Calculated properties

When ordered KTa0.5Nb0.5O3 [P4/mmm] is calculated with SevenNet-0 (machine-learned potential), the θD from the mean sound velocity is 608.8 K.
When Si (elemental silicon) [Ia-3] is calculated with PW91 (remark: doubtful), the θD from the mean sound velocity is 625.2 K. When it is measured, the Debye temperature is 517 K (polycrystal, calorimetric, low-temperature heat capacity).
When ordered Si0.5Sn0.5 [P-3m1] is calculated with DFT (PBE), the θD from the mean sound velocity is 235.8 K.
When AlB2-type WB2 [P6/mmm] is calculated with BLYP, the θD from the mean sound velocity is 516.0 K.
We ran DFT (PBEsol) on PbLaAlO4 [I4mm] and found that its θD from the mean sound velocity is 394.6 K.
When RbNiF3 [Pm-3m] is calculated with CHGNet 0.3.0 (machine-learned potential), the θD from the mean sound velocity is 317.2 K. As measured, RbNiF3 (P63/mmc) has a Debye temperature of 325 K (single crystal, calorimetric, low temperature, lattice part after subtracting calculated spin-wave specific heat, ac calorimetry).
We ran DFT (PBEsol) on TiYTa2O8 [C2] and found that its θD from the mean sound velocity is 429.6 K.
When Si3GeSn2 [Imm2] is calculated with MACE-MPA-0 (machine-learned potential), the θD from the mean sound velocity is 256.0 K.
When InAl7P5As3 [Cm] is calculated with PET-OMAD-S (machine-learned potential), the θD from the mean sound velocity is 404.2 K.
We ran DFT (PBE) on CuAu-ordered GaP0.5As0.5 [P-4m2] and found that its θD from the mean sound velocity is 371.1 K.
We ran DFT (PBE) on Ag3Sn [Pm-3m] (on the lattice of Pt3Sn) and found that its θD from the mean sound velocity is 260.6 K.
We ran DFT (PBEsol) on ordered Cd0.25Zn0.75F2 [C2/m] and found that its θD from the mean sound velocity is 354.6 K.
When PbAl2Te4 [I422] is calculated with rev-vdW-DF2, the θD from the mean sound velocity is 161.6 K.
We ran PET-OMAD-S (machine-learned potential) on InGaAlP3 [Imm2] and found that its θD from the mean sound velocity is 365.1 K.
We ran DFT (PBEsol) on Ru2FeSn [Fm-3m] and found that its θD from the mean sound velocity is 406.7 K.
We ran r²SCAN+SOC on SrTaNO2 [C2/m] and found that its θD from the mean sound velocity is 523.2 K.